First-principles data

Calculations on Cu5AgP [P4/mmm] with MACE-MPA-0 (machine-learned potential) yield a volume of 13.7 Å³ per atom.
With DFT (LDA), we obtain for Pt4Sr2Si3 [I-4m2] a volume of 18.6 Å³ per atom.
With MACE-MPA-0 (machine-learned potential), we obtain for Ba4Al6O12S [I-43m] a volume of 19.3 Å³ per atom.
With MACE-MPA-0 (machine-learned potential), we obtain for Zn2Pb2STe3 [C2/m] a bulk modulus of 16 GPa.
Calculations on La2S2HF [P-6m2] (on the lattice of La2Se2HF) with PET-MAD-S 1.6+D3(BJ) (machine-learned potential) yield a shear modulus (Hill average) of 33.74 GPa, a Young's modulus (Hill average) of 85.76 GPa, an elastic constant C11 of 129.0 GPa, an elastic constant C12 of 64.56 GPa, an elastic constant C13 of 21.66 GPa and an elastic constant C33 of 103.0 GPa.
Calculations on NiAuP [P4/nmm] (on the lattice of RhNiP) with DFT-PBEsol yield a mean distance to the nearest neighbour of 2.280 Å and a mean distance from the Au site to its first shell of neighbours of 2.389 Å.
Calculations on Mn8ReW3 [P3m1] with SCAN yield a density of states within about 0.4 eV of the Fermi level of 1.056 states/eV per atom.
With r²SCAN+D3(BJ), we obtain for Pt2VS2Se4 [P-3m1] (spins alternating (0001) planes) a lattice constant a of 3.627 Å, a lattice constant c of 15.73 Å, a density of 7.606 g/cm³ and a mean distance to the nearest neighbour of 2.475 Å.
Calculations on n = 3 Ruddlesden–Popper Ti3Sr4O10 with DFT-PBEsol yield a hole mass (harmonic mean over directions) of 1.414 m_e.
Calculations on IrNiFe2Ge8 [Immm] with DFT-PBEsol yield a density of states within about 0.4 eV of the Fermi level of 0.381 states/eV per atom, a spin polarisation near the Fermi level of 18.16 % and a largest spin moment on one atom of 0.715 μB.
With DFT-r2SCAN, we obtain for TiAg [R-3m] an energy of formation of 0.19 eV per atom. Experiment gives TiAg (P4/nmm) a formation enthalpy of -3.199 kJ/mol, or -0.01658 eV/atom (powder, direct synthesis calorimetry).
Calculations on GaFe5 [P4/mmm] (on the lattice of Fe5Si) with DFT (LDA) yield a density of states within about 0.2 eV of the Fermi level of 0.946 states/eV per atom, a spin polarisation near the Fermi level of -10.62 % and a largest spin moment on one atom of 2.377 μB.
With DFT-r2SCAN, we obtain for NiAu2Sn4 [R-3m] a density of states within about 0.2 eV of the Fermi level of 0.427 states/eV per atom.
Calculations on Y6CAs2S3 [C2/m] with MACE-MPA-0 (machine-learned potential) yield a volume of 21.9 Å³ per atom.
Calculations on PtPdSi2 [P4mm] with DFT-r2SCAN yield a density of 10.32 g/cm³, a mean distance to the nearest neighbour of 2.431 Å, a lattice constant a of 3.411 Å, a lattice constant c of 4.949 Å and a mean distance from the Pt site to its 10 nearest neighbours of 2.694 Å.
With BEEF-vdW, we obtain for Sn2Zn2Sr3 [Immm] (-1.5% biaxial strain in the (001) plane) a density of states within about 0.2 eV of the Fermi level of 0.579 states/eV per atom, an energy relative to the unstrained cell of 3.384 meV/atom and a mean in-plane stress, positive in tension of -1.004 GPa.
With DFT-PBEsol, we obtain for TaLaMg2O6 [C2/m] a mean electron mass of 0.56 electron masses.
With HISS, we obtain for C6H15N3O7 [P21] (at 2 GPa) a theoretical smallest direct gap of 6.245 eV.
With DFT-HSE06, we obtain for Nb5C4N [R-3m] a theoretical band gap of 0.00 eV.
Calculations on Sr6AsP2At3 [C2/m] (C2/m order with 67% unlike pairs) with DFT-PBEsol yield a volume of 35.0 Å³ per atom.
Calculations on Au2Ru3Sc6 [Immm] with DFT (LDA) yield an energy of formation of -0.60 eV per atom.
With PET-OMat-S (machine-learned potential), we obtain for CoMoSi [F-43m] an energy of formation of -0.20 eV per atom.
Calculations on NiPtCo5Fe5 [Imm2] (+0.5% biaxial strain in the (001) plane) with DFT-PBEsol yield a lattice constant a of 3.929 Å, a lattice constant b of 3.932 Å, a lattice constant c of 17.61 Å, a density of 10.11 g/cm³, a mean distance to the nearest neighbour of 2.413 Å and a shortest distance from Pt to its first shell of neighbours of 2.549 Å.
Calculations on C6H8P2O4S [P21/m] with TASK yield a hole mass (harmonic mean over directions) of 1.100 m_e.